HSE run on β-tridymite silicon dioxide finished: theoretical band gap = 7.09 eV [experiment: SiO2 (amorphous): band gap 8.9 eV (approximate)]
HSE06@PBE run on GaAl4Sb5 [Imm2], under biaxial strain of -0.75% in the (010) plane finished: theoretical smallest direct gap = 1.797 eV [experiment: Al0.8Ga0.2Sb (alloy, F-43m): band gap 1.49 eV (300 K, cast ingot, p-type 8.6e17 to 2.8e18 cm-3, optical)]
LAK run on LiCu4PAs2 [P4/mmm] finished: theoretical band gap = 0.00 eV
AM05 run on SiSn [I-4m2], under 2 GPa finished: density of states within about 0.2 eV of the Fermi level = 0.398 states/eV per atom, mean Fermi velocity = 12.58 10⁵ m/s
GGA-PBE run on Sc2SeTe2, two-dimensional (2D) nanosheet finished: hole mass (harmonic mean over directions) = 0.191 m_e
GGA-PBEsol run on copper indium oxide (CuInO2) [P6_3/mmc], using the CuGaO2 cell parameters finished: lowest optical phonon at the zone centre (negative if imaginary) = -44.40 cm⁻¹, mean electronic relative permittivity = 5.778, long-wavelength refractive index (mean over directions) = 2.404
DFT-LDA run on B20 cobalt monogermanide, under 8 GPa (remark: without LO-TO splitting) finished: top optical phonon = 322 cm⁻¹
PET-MAD-S 1.6 (machine-learned potential) run on cubic cesium lead trifluoride, +1.5% [001] uniaxial strain finished: energy relative to the unstrained cell = 1.291 meV/atom, uniaxial stress, positive in tension = 1.200 GPa
GGA-PBE run on SnSi3Ge4 [Amm2], +2.4% biaxial (010) strain at constant perpendicular cell length finished: mean distance to the nearest neighbour = 2.488 Å, shortest distance from Sn to its first shell of neighbours = 2.628 Å, longest distance from Sn to its first shell of neighbours = 2.643 Å
DFT-LDA run on BTO (BaTiO3) [Amm2], under biaxial strain of +3% in the (001) plane finished: volume = 12.9 Å³ per atom [experiment: unstrained BaTiO3 (Amm2): volume 12.87 Å³/atom (diffraction)]
GGA-PBEsol run on AlB2-type NbB2 [P6/mmm], +1.2% biaxial strain in the (0001) plane finished: volume = 9.2 Å³ per atom
DFT-LDA run on TiSn3S8 [R-3m] (remark: doubtful) finished: hole mass (harmonic mean over directions) = 0.871 m_e
revPBE run on Na2Cd3Te4 [P-43m] finished: energy of formation = -0.61 eV per atom
GFN1-xTB (tight binding) run on GeSi11 [Pmm2], +2% [010] uniaxial strain finished: volume = 22.4 Å³ per atom
LAK run on Ba2BiNbO6 [P4/mmm], under 1.5 GPa finished: density of states within about 0.2 eV of the Fermi level = 0.111 states/eV per atom
r²SCAN+rVV10 run on Cr3Si-type Nb3Sb, under biaxial strain of +1% in the (111) plane finished: density of states within about 0.2 eV of the Fermi level = 0.520 states/eV per atom